First-principles data

When the (213) surface of Mg2GaSbN4 in I-4 is calculated with r2SCAN (remark: may be polar), the surface energy per unit area is 2.0 J m-2. We ran r2SCAN on the TlAgS (210) surface in No. 62 and found that its surface energy per unit area is 0.3 J m-2. We ran r2SCAN on InAlN2 in Pna21 and found that its magnetic moment is 0.0 μB/atom. When KTlTa$_2$O$_6$ in No. 225 is calculated with r2SCAN, the modulus of rigidity (G) is 125 GPa and the Young's modulus is 313 GPa. We ran r2SCAN on Sc$_8$N$_7$ in No. 212 and found that its magnetic moment is 0.0 μB/atom. We ran r²SCAN+rVV10 on the cesium indium bismuth arsenide Cs3InBiAs in Ima2 and found that its formation enthalpy is -0.6 eV/atom. We ran r²SCAN+rVV10 on AgZnPSe$_4$ in No. 82 and found that its calculated minimum vertical gap between the valence and conduction bands is 1.85 eV. When ordered ZnI$_{2.5}$Cl$_{0.5}$ in No. 51 is calculated with r²SCANh, the magnetic moment is 0.0 μB/atom. We ran HSE06 with spin-orbit coupling on MgCd$_2$P$_2$ in No. 164 and found that its offset of the lowest direct bandgap above the fundamental bandgap (HSE06 hybrid functional with spin–orbit interaction) is 0.28 eV and its HSE06 energy gap without minus with spin-orbit interaction is 0.00 eV. When SrCa$_3$Sb$_4$S$_8$F$_4$ in No. 1 is calculated with r²SCAN+rVV10, the density ρ is 4.02 g/cm³, the energy above the convex hull of competing phases is 4 meV per atom and the cohesion energy is 4.35 eV/atom. We ran r2SCAN on Y$_2$GeO$_5$ in No. 15 and found that its aa component of the lattice thermal conductivity tensor at 300 K (BTE with r2SCAN force constants) is 3.29 W/mK, its κ$_L$ along b at 300 K (r2SCAN, phonon BTE) is 3.37 W/mK, its lattice thermal conductivity κ$_L$ in the c direction at 300 K from the phonon BTE with the r2SCAN functional is 3.06 W/mK, its phonon mean free path at which the normalized cumulative κ$_L$ reaches 0.5 (BTE with r2SCAN, T = 300 K) is 21.8 nm, its mean κ$_{lat}$ at 300 K with no phonon–isotope scattering (r2SCAN phonon BTE) is 3.24 W/mK and its relative weight of four-phonon processes in the scattering of heat-conducting phonons at 300 K (r2SCAN Boltzmann transport) is 7.7 %. When MgIrH$_2$ in No. 123 is calculated with PBEsol, the cell volume per atom is 9 Å³/atom. When BaSr4MgSiTe4 in P4/nmm (temperature: 300) is calculated with Boltzmann equation in PET-MAD, on a structure that the potential relaxed and DFT didn't, the directionally averaged lattice contribution to the thermal conductivity at 300 K (MLFF + BTE) is 4.75 W/mK, the phonon thermal conductivity in the direction of highest conductivity at 300 K from Boltzmann transport calculations with an ML potential is 6.22 W/mK, the lattice thermal conductivity along the least conductive direction at 300 K (BTE, machine-learned potential) is 1.79 W/mK, the MLIP-based Boltzmann-transport lattice thermal conductivity anisotropy (highest/lowest direction) at 300 K is 3.48, the average isotopically pure lattice thermal conductivity at 300 K (BTE, machine-learning potential) is 4.85 W/mK and the mean relative phonon linewidth at 300 K (BTE, machine-learning potential) is 1.23 %. We ran r²SCAN+U on Y$_3$Cu$_8$MgO$_{16}$ in No. 1 and found that its modulus of rigidity (G) is 68 GPa and its Young's modulus is 178 GPa. We ran HSE06 on Al$_9$O$_{12}$(NO$_2$)F$_2$ in No. 1 and found that its calculated minimum vertical gap between the valence and conduction bands is 4.88 eV. When GaAs$_5$ in No. 55 is calculated with r²SCAN+rVV10, the magnetic moment is 0.0 μB/atom. When V$_2$MnFe$_5$ in No. 123 is calculated with r2SCAN, the density ρ is 7.41 g/cm³, the energy above the convex hull of competing phases is 60 meV per atom, the cohesion energy is 4.54 eV/atom and the density of states at the Fermi level is 0.48 per eV per atom. We ran r²SCAN+rVV10 with independent particles and HSE06's gap, at long wavelengths on ordered In$_2$Te$_{3.5}$Se$_{1.5}$ in No. 6 (gap: HSE06, wavelength: 1310, thickness: 500) and found that its zero-frequency IPA refractive index n(0) is 3.36 and its zero-frequency birefringence at the independent-particle level is 0.681. When Ba$_3$Pt in No. 164 is calculated with r²SCAN+rVV10, the formation enthalpy is -0.5 eV/atom. When GaN in No. 136 is calculated with DD-r²SCANH with spin-orbit coupling, the E$_g$^dir − E$_g$ (DD-r2SCANH) is 0.00 eV. We ran HSE06, intrinsic part, bands filled at 300 K on ReB2-type WB$_2$ and found that its intrinsic spin Hall conductivity calculated with HSE06 is -600 ħ/e S/cm and its σ$_{SH}$ (HSE06, spin ∥ spin current) is 158 ħ/e S/cm. We ran r²SCAN+rVV10 on ZnIn$_3$As$_3$Te in No. 160 and found that its cell volume per atom is 28 Å³/atom. We ran r2SCAN on the ordered Ge$_{0.125}$Si$_{0.875}$C (111) surface in No. 115 and found that its surface energy per unit area is 3.1 J m-2. We ran HSE06 on ordered Sn$_{0.5}$Si$_{0.5}$ in No. 216 and found that its calculated minimum vertical gap between the valence and conduction bands is 1.38 eV. We ran HSE06 on ZnAl$_2$SnAs$_4$ in No. 82 and found that its calculated band gap is 1.5 eV. We ran r²SCAN+rVV10 on zinc-blende InAs in No. 216 and found that its cell volume per atom is 28 Å³/atom. When InAs (F-43m) is measured, the volume is 27.79 Å³/atom (diffraction). When CuBO$_2$ in No. 119 (temperature: 300, grain: 20) is calculated with r²SCAN+U, the phonon thermal conductivity κ$_{ph}$ in the direction where it is highest, from the Boltzmann equation with r2SCAN+U at 300 K is 113.10 W/mK, the average lattice thermal conductivity of the isotopically pure crystal at 300 K (BTE, r2SCAN+U) is 97.20 W/mK, the r2SCAN+U BTE 4ph share of heat-carrying phonon scattering at T = 300 K is 13.4 %, the phonon mean free path at 50% cumulative lattice thermal conductivity at 300 K (BTE, r2SCAN+U) is 63.8 nm, the lattice thermal conductivity along the a axis at 300 K from the Boltzmann transport equation with r2SCAN+U is 113.10 W/mK and the b-axis lattice thermal conductivity κ$_l$ at T = 300 K from Boltzmann transport theory at the r²SCAN+U level is 113.10 W/mK. When Mg$_2$TiNi$_2$ in No. 164 is calculated with r2SCAN, the rms Fermi velocity is 3.90 10⁵ m/s, the ω$_p$ (E ∥ a) is 4.90 eV, the ω$_p$,b is 4.90 eV and the plasma frequency ω$_p$ along c is 3.68 eV. When Li2WN2 in P63/mmc (temperature: 300) is calculated with HSE06, the lattice thermal conductivity (LTC) along the highest-LTC direction, HSE06-BTE, 300 K is 100.04 W/mK, the κ$_L$,avg (300 K, isotopically pure, BTE, HSE06) is 75.24 W/mK, the relative contribution of four-phonon processes to the scattering of heat-carrying modes at 300 K, from the Boltzmann transport equation with HSE06 is 2.4 %, the phonon mean-free-path at a normalised accumulated thermal conductivity of 0.5 at 300 K (Peierls–Boltzmann equation, HSE06) is 123.2 nm, the phonon thermal conductivity along a at 300 K from the BTE with HSE06 force constants is 100.04 W/mK and the b-axis lattice thermal conductivity at 300 K (HSE06, phonon BTE) is 100.04 W/mK. We ran r2SCAN on the BaW$_6$Br$_{11}$Cl$_3$ (01$\bar{1}$2) surface in No. 146 and found that its surface energy per unit area is 0.1 J m-2. When Be3SnTe4 in Pm is calculated with r²SCAN+rVV10, the density ρ is 5.33 g/cm³ and the cohesion energy is 3.45 eV/atom. When ordered Sr$_{0.5}$Ca$_{0.5}$O in No. 123 is calculated with PBEsol, with HSE06's band energies, the n-type weighted mobility μ$_n$(m$_d$*/m$_0$)^(3/2) is 51 cm²/(V s) and the mobility of electrons along the unique axis c of a uniaxial crystal is 40 cm²/(V s).